DFT results

At the DFT-r2SCAN level, Li4MgGe [P6/mmm, no. 191] shows a net magnetization of 0.0 Bohr magnetons per atom. At the DFT-r2SCAN level, the (301) surface of Ru4Ir5 [I4/mmm] shows a workfunction of 5.3 eV. At the DFT-r2SCAN level, a (0001) slab of Ca3Si4 [P6_3/m, no. 176] (remark: may be polar) shows a surface energy γ of 0.9 J/m^2. According to DFT-r2SCAN, NpNbO4 [C2/c] has a modulus of rigidity (G) of 58 GPa and an elastic modulus of 152 GPa. According to DFT-r2SCAN, Sr3CoNbO7 [Aea2, no. 41] has an average volume per atom of 13 Å³/atom. At the r²SCAN+U level, double perovskite strontium nickel molybdate [I4/m, no. 87] shows an average volume per atom of 12 Å³/atom. Measurements on Sr2NiMoO6 (I4/m) find a volume of 12.16 Å³/atom (diffraction). According to DFT-r2SCAN, Ba2PdO3 [Immm, no. 71] has a net magnetization of 0.0 Bohr magnetons per atom. According to r²SCAN+rVV10, a (11-26) slab of silicon monotelluride [R3m, no. 160] has a surface energy γ of 0.4 J/m^2. At the r²SCAN+rVV10 level, a (102) slab of MgCd2ZnTe4 [I-4, no. 82] shows a surface energy γ of 0.4 J/m^2. At the DFT-r2SCAN level, the (10-12) surface of SmGa2 [P6/mmm] shows a workfunction of 3.4 eV. At the diffusion Monte Carlo on cohesion (with LDA's fixed nodes) level, SrMg2N2 [P-3m1, no. 164] shows a cohesive energy E_coh from diffusion quantum Monte Carlo of 3.71 eV/atom. According to DFT-HSE06, KNOF2 [Pnma] has a calculated band gap of 5.1 eV. At the DFT-r2SCAN level, a (0001) slab of Ti2Mn3Ge [P6_3/mmc, no. 194] shows a workfunction of 4.0 eV. According to DFT-r2SCAN, the (211) surface of Y3Rh4Ge13 [Pm-3n] has a workfunction of 4.3 eV. According to DFT-r2SCAN, V2PdN [P6_3/mmc, no. 194] has a bulk modulus B_0 of 233 GPa. At the DFT-r2SCAN level, SmRh2Ge2 [I4/mmm, no. 139] (remark: 4f moments left out) shows a net magnetization of 0.0 Bohr magnetons per atom. According to DFT-r2SCAN, Pd5Se2 [C2/c, no. 15] has an upper edge of the occupied d band of -0.91 eV. At the DFT-r2SCAN level, CsSn2(AsO4)3 [R-3c, no. 167] shows a ΔH_f of -1.6 eV/atom. According to DFT-r2SCAN, ScNi4Sn [F-43m] has a mass density of 8.29 g/cm^3, an E_compound − E_competing phases of -20 meV/atom, an E_coh of 4.67 eV/atom and a D(E_F) of 0.72 per eV per atom. At the the RPA on formation and cohesion (on r²SCAN's orbitals) level, β-lead(IV) oxide shows a cohesive energy E_coh from ACFDT-RPA of 3.58 eV/atom and a formation energy in the random phase approximation of -0.94 eV/atom. Experimentally, it has a cohesive energy of 970.7 kJ/mol, or 3.354 eV per atom (standard enthalpy of atomisation at 298 K) and a formation enthalpy of -277 kJ/mol (tetragonal). At the DFT-r2SCAN level, ScNiSn [Pnma, no. 62] shows a mass density of 6.84 g/cm^3, an E_compound − E_competing phases of -2 meV/atom, an E_coh of 4.63 eV/atom and a D(E_F) of 0.45 per eV per atom. At the r²SCAN+rVV10 level, a (011) slab of CuSbSe [Pnma, no. 62] shows a surface energy γ of 0.5 J/m^2. At the DFT-r2SCAN level, a (013) slab of MoCoSi [Pnma, no. 62] shows a surface energy γ of 2.6 J/m^2. According to DFT-r2SCAN, CuNbO3F [P-1, no. 2] has a net magnetization of 0.0 Bohr magnetons per atom. At the DFT-r2SCAN level, Ba2S3 [I4_1md, no. 109] shows a net magnetization of 0.0 Bohr magnetons per atom. According to DFT-r2SCAN, Fe5Ni3 [Cmmm, no. 65] has a mass density of 8.26 g/cm^3, an E_compound − E_competing phases of 37 meV/atom, an E_coh of 4.71 eV/atom and a D(E_F) of 0.65 per eV per atom. At the DFT-r2SCAN level, β-manganese dioxide shows a mass density of 5.25 g/cm^3 and an E_coh of 4.98 eV/atom. As measured, it has a density of 5 g/cm³ (pyrolusite, specific gravity) and a cohesive energy of 4.4716 eV per atom (tetragonal, 0 K). According to r²SCAN+rVV10, BaBi2W2Mo2O16 [C2/c] (no spin) has a modulus of rigidity (G) of 29.8 GPa and an elastic modulus of 75.5 GPa. According to diffusion Monte Carlo on cohesion (with LDA's fixed nodes, against r²SCAN+rVV10), (NH4)4(CO3)(HCO3)2·H2O [Fmm2, no. 42] has a cohesive energy correction ΔE_coh from diffusion quantum Monte Carlo of -0.01 eV/atom. According to DFT-HSE06, mullite-type Bi2Fe4O9 has a ΔH_f of -1.6 eV/atom. According to diffusion Monte Carlo on cohesion (with LDA's fixed nodes), SbB3O6 [C2] has a cohesive energy E_coh from diffusion quantum Monte Carlo of 6.08 eV/atom. At the r²SCAN+DMFT at 600 K with a fixed double counting, paramagnetic level, Y2Co3P4 [Cmce, no. 64] (double counting: fixed, bands: r2scan, kelvin: 600) shows an E_g (DMFT, paramagnetic) of 0.0 eV, a maximum persistent local magnetic moment along one axis in the paramagnetic state (DMFT) of 0.55 Bohr magnetons and a max. local √⟨m_z²⟩ (DMFT) of 1.41 Bohr magnetons.